First-principles data

At the r2SCAN meta-GGA level, CSi3 (P3m1, No. 156) (under biaxial strain of +0.5% in the (0001) plane) shows a cell volume per atom of 14.9 Å^3/atom. According to Stillinger-Weber (force field), CdHgS2 (P-4m2, No. 115) has a ΔE relative to the R3m configuration of -0.024 meV/atom. At the DFT (PBE) level, OZr3 (R-3c, No. 167) shows a cell volume per atom of 18.1 Å^3/atom. Experiment gives it a volume of 17.83 Å³/atom (diffraction). According to PET-MAD-S 1.6+D3(BJ) (machine-learned potential), CaO6SrTi2 (I-42m, No. 121) (at 4 gigapascals) has a cell volume per atom of 11.2 Å^3/atom. At the WC level, Al5As2Sb3 (I-4m2, No. 119) shows an electron effective mass m* of 0.12 mₑ. According to r2SCAN meta-GGA, NbCoSn (F-43m) (-1.5% biaxial strain in the (001) plane) has a strain-induced change in total energy of 9.109 meV/atom and an average in-plane stress (tensile positive) of -5.636 GPa. According to PET-MAD-S 1.6 (machine-learned potential), double perovskite Cs2AgAsCl6 (Fm-3m) (+2.4% uniaxial strain along [001], other dimensions held) has a strain-induced change in total energy of 2.220 meV/atom and a uniaxial normal stress (compression negative) of 0.988 GPa. At the DFT (PBEsol) level, CoGe4Ni (R-3m, No. 166) (-0.5% strain applied along the [0001] axis) shows a cell volume per atom of 14.8 Å^3/atom. At the DFT (PBEsol) level, Cd3Mg3Se8Zn2 (Pm, No. 6) (fixed Mg3Zn2Cd3S8 cell) shows a hole conductivity effective mass (directional harmonic mean) of 0.584 mₑ. At the PBE+D3(BJ) level, I2SSb2Se (Pmn21, No. 31) (under biaxial strain of -1% in the (001) plane) shows a unit-cell edge length a of 4.041 Å, a b-axis lattice constant of 8.462 Å, a c-axis length of 10.35 Å, a theoretical density of 5.710 g/cm^3, a mean nearest-neighbor separation of 2.768 Å and a min. I–1NN distance of 3.127 Å. According to PBE+D3(BJ), GeSc2Se2Te2 (R3m) has a cell volume per atom of 26.7 Å^3/atom. According to MACE-MPA-0 (machine-learned potential), Cd2MnO4 (Fmmm, No. 69) (at 2.5 gigapascals) has a cell volume per atom of 11.8 Å^3/atom.